Rb2PtC2 (P-3m1): theory against experiment

Lattice constant c. Calculations give 5.189 Å with GGA-PBEsol, 5.203 Å with r2SCAN meta-GGA, 5.22 Å with HSE06 hybrid DFT and 5.234 Å with GGA-PBE. In the lab it is 5.224 Å (diffraction).

Volume. Calculations give 26.28 Å³/atom with r2SCAN meta-GGA, 26.5 Å³/atom with CHGNet 0.3.0 (machine-learned potential), 25.71 Å³/atom with GGA-PBEsol, 25.93 Å³/atom with MACE-MPA-0 (machine-learned potential), 25.52 Å³/atom with WC, 26.64 Å³/atom with HSE06 hybrid DFT, 27.19 Å³/atom with GGA-PBE, 27.11 Å³/atom with TPSS, 26 Å³/atom with PET-OMat-S+D3(BJ) (machine-learned potential), 26.36 Å³/atom with AM05, 26.84 Å³/atom with SevenNet-0 (machine-learned potential), 26.53 Å³/atom with optB88-vdW, 25.6 Å³/atom with PET-OMAD-S (machine-learned potential) and 24.36 Å³/atom with DFT-LDA. Measurements give 26.08 Å³/atom (diffraction).

Lattice constant a. Calculations give 5.35 Å with GGA-PBEsol, 5.404 Å with r2SCAN meta-GGA, 5.476 Å with GGA-PBE and 5.435 Å with HSE06 hybrid DFT. Measurements give 5.369 Å (diffraction).

Highest zone-center phonon (calculated without LO-TO splitting). Calculations give 1791 cm⁻¹ with GGA-PBEsol, 1796 cm⁻¹ with WC, 1812 cm⁻¹ with DFT-LDA, 1829 cm⁻¹ with MS2, 1700 cm⁻¹ with CHGNet 0.3.0 (machine-learned potential), 1777 cm⁻¹ with GGA-PBE, 1785 cm⁻¹ with AM05, 1840 cm⁻¹ with r2SCAN meta-GGA and 1784 cm⁻¹ with PET-OMAD-S (machine-learned potential). In the lab it is 1833 cm⁻¹ (powder, Raman).